Simulation summary

Calculations on NbCo2Zn (Fm-3m) (+2.4% biaxial strain in the (001) plane) with N12 yield a volume of 13 Å³ per atom.
With OFR2, we obtain for RhNiSi4 (R-3m) a volume of 14 Å³ per atom.
With DFT (PBEsol), we obtain for MgSn2As2 (C2/m, monoclinic) a volume of 24 Å³ per atom.
Calculations on SrCaPt3Zn (R3m, rhombohedral) (20 GPa) with PET-OMAD-S (machine-learned potential) yield a volume of 16 Å³ per atom.
Calculations on CuAg2C3N3S3 (Cm, monoclinic) (+2.4% equibiaxial strain in (001)) with DFT-LDA yield a volume of 20 Å³ per atom.
With mBEEF, we obtain for KCaYF6 (P-6, hexagonal) a volume of 14 Å³ per atom.
With DFT (PBEsol), we obtain for Cu3Mn (R-3m, rhombohedral) (remark: not the ground state) a volume of 12 Å³ per atom.
Calculations on Cu2HgPbS4 (I-42m) with HSE06 hybrid DFT yield a volume of 22 Å³ per atom.
With r²SCAN0, we obtain for scheelite-type YVO4 (I41/a) a volume of 12 Å³ per atom. As measured, YVO4 (I41/amd) has a volume of 13.28 Å³/atom (diffraction).
With DFT (PBEsol), we obtain for ordered Mg3Ga0.5Al0.5 (Amm2, orthorhombic) a volume of 21 Å³ per atom.
Calculations on MnIr3 (P4/mmm) with MACE-MPA-0 (machine-learned potential) (remark: not the ground state) yield a volume of 14 Å³ per atom.
Calculations on ordered TiPtS1.5Se2.5 (Pm, monoclinic) with rVV10 yield a volume of 21 Å³ per atom.